When SnGe3Si2N8 (space group Pm) (+1% biaxial strain in the (001) plane) is calculated with HSE06, the computed band gap Eg is 3.38 eV.
When Ba2LaAg5S6 (space group C2/m) (+1.2% (001) biaxial strain) is calculated with PBEsol, the d_max from Ag to its first coordination shell is 2.945 angstrom and the strain component in the direction normal to (001) is -0.896 %.
We ran PBE on B2NP (space group P3m1) (-1% biaxial strain in the (11-20) plane) and found that its strain energy is 3.387 meV per atom and its avg. in-plane stress (+ = tension) is -6.031 GPa.
We ran PBE+D3(BJ) on TaWS2Se2 (space group P3m1) (-2.4% biaxial strain in the (0001) plane) and found that its volume per atom is 18.5 Å^3/atom.
When LuGdIn2 (space group Fm-3m) is calculated with PBE, the E_f is -0.44 eV atom⁻¹.
We ran PBEsol on FeSi-type osmium monosilicide and found that its volume per atom is 13.4 Å^3/atom. In experiments on it, the volume is 13.22 Å³/atom (diffraction).
We ran PBE on nitinol (space group P4/nmm) and found that its mass density is 6.439 g/cm3, its mean NN distance is 2.507 angstrom, its unit-cell parameter a is 3.107 angstrom, its cell parameter along the c axis is 5.693 angstrom and its mean distance between the nickel site and the 9 closest atoms is 2.579 angstrom. In the lab, TiNi (β, Pm-3m) shows a density of 6.5 g/cm³.
When tausonite (strontium titanate) is calculated with PBEsol, the incompressibility is 186 GPa. As measured, it has a bulk modulus of 176 GPa (298 K, isothermal).
When Cd3Se2Te (space group Cmc21) is calculated with PBEsol, the unit-cell parameter a is 4.401 angstrom, the lattice parameter b is 22.86 angstrom, the cell parameter along the c axis is 7.187 angstrom, the mass density is 5.721 g/cm3, the mean NN distance is 2.665 angstrom and the shortest Cd nearest-neighbour distance is 2.633 angstrom.
When Ruddlesden-Popper Sr2ZrO4 (space group I4/mmm) (under 4 GPa) is calculated with PET-OMat-S (machine-learned potential), the single-crystal elastic constant C44 is 63.56 GPa, the Poisson's ratio (Hill) is 0.272, the polycrystalline longitudinal elastic wave velocity vl is 6.732 km/s, the polycrystalline transverse sound velocity is 3.766 km/s and the θD^el is 502.8 K.
When Sb4CoNi3O12 (space group P-1) is calculated with PBE+U, the E_f is -1.56 eV atom⁻¹.
When moissanite-6H (silicon carbide) (initial structure: P63mc, variant 2) is calculated with revTPSS (remark: doubtful: it includes the strain energy of another functional's geometry), the E_f is -0.37 eV atom⁻¹. As measured, SiC (P63mc) has a formation enthalpy of -65.2 kJ/mol, or -0.338 eV/atom (6H, 298 K).